Computed values

We ran MACE-MPA-0 (machine-learned potential) on CoAgCuAl (space group Pmmm, No. 47) and found that its bulk elastic modulus is 134 GPa.
We ran rSCAN on Ni2Ag2In5Bi (space group P3m1, No. 156) (remark: doubtful: it includes the strain energy of another functional's geometry) and found that its formation enthalpy is 0.0 eV atom⁻¹.
We ran MS1 on Sc3As2S (space group P-3m1, No. 164) and found that its atomic volume is 20 Å³ per atom.
When MgSn2CdTe4 (space group P2/m, No. 10) is calculated with HSE, the atomic volume is 30 Å³ per atom.
We ran r²SCAN on CsPbI2Br (space group Pmmm, No. 47) and found that its atomic volume is 46 Å³ per atom. As measured, CsPbI2Br (P21/m) has a volume of 48.16 Å³/atom (295 K, diffraction).
When La4SeS3O4 (space group Cm, No. 8) is calculated with r²SCAN, the shortest bond length from Se to its first coordination sphere is 2.233 angstrom and the longest Se bond length in the first coordination shell is 2.233 angstrom.
We ran DFT-LDA on TaV2Ge2 (space group P4/mbm) (-1% uniaxial strain along [100]) and found that its N(E) within ~0.2 eV of EF is 0.801 states/eV per atom, its elastic strain energy is -1.130 meV atom⁻¹ and its applied uniaxial stress (σ > 0 for tension) is 0.062 GPa.
When KUCuS3 (space group Cmcm, No. 63) (+1.5% uniaxial deformation along [001], cell otherwise fixed) is calculated with HSE, the net magnetic moment μ is 0.3 Bohr magnetons per atom.
When Ni9AuBi2 (space group P4/mmm, No. 123) is calculated with r²SCAN, the formation enthalpy is 0.2 eV atom⁻¹.
We ran DFT-LDA on Li4ZrS4 (space group I-42m, No. 121) and found that its formation enthalpy is -1.4 eV atom⁻¹.
When Pt5PdS12 (space group C2/m, No. 12) (-0.8% uniaxial strain parallel to [100]) is calculated with HSE06+D3(BJ), the calculated min. direct gap is 1.379 eV.
When Ga3Al3Sb2PAs3 (space group Cm, No. 8) (+1.5% uniaxial strain parallel to [100]) is calculated with r²SCAN, the hole eff. mass (directional harmonic avg.) is 0.204 m_0, the elastic strain energy is 1.860 meV atom⁻¹ and the applied uniaxial stress (σ > 0 for tension) is 1.669 GPa.
When BaYAgSe3 (space group Cmcm, No. 63) (biaxial ε∥ = -2%, (001) plane) is calculated with GGA-PBEsol, the calculated band-gap energy is 1.1 eV.
We ran PET-OMAD-S (machine-learned potential) on RhAl (space group P213) and found that its bulk elastic modulus is 178 GPa.
We ran HSE on MgZn4SeTe4 (space group R3m, No. 160) and found that its calculated band-gap energy is 1.6 eV.
When LuPd5Al4 (space group P4/mmm, No. 123) is calculated with PET-OMat-S (machine-learned potential), the elastic stiffness coefficient c44 is 58.25 GPa, the VRH Poisson's ratio is 0.347, the isotropic aggregate VP is 4.711 km s⁻¹, the polycrystalline shear wave velocity is 2.282 km s⁻¹ and the Debye temperature from elastic constants is 305.4 K.